How well do first-principles methods describe KNaTe (Pnma)?

Volume
- calculated, MACE-MPA-0 (machine-learned potential): 34.28 Å³/atom
- calculated, HSE06: 33.99 Å³/atom
- calculated, PET-OMat-S (machine-learned potential): 34.89 Å³/atom
- calculated, r²SCAN: 33.98 Å³/atom
- calculated, r2SCAN+rVV10: 33.19 Å³/atom
- calculated, GGA-PBEsol: 33.03 Å³/atom
- calculated, WC: 33.25 Å³/atom
- calculated, GGA-PBE: 34.8 Å³/atom
- calculated, BLYP: 36.5 Å³/atom
- calculated, HSE06+D3: 31.01 Å³/atom
- measured: 33.78 Å³/atom (diffraction)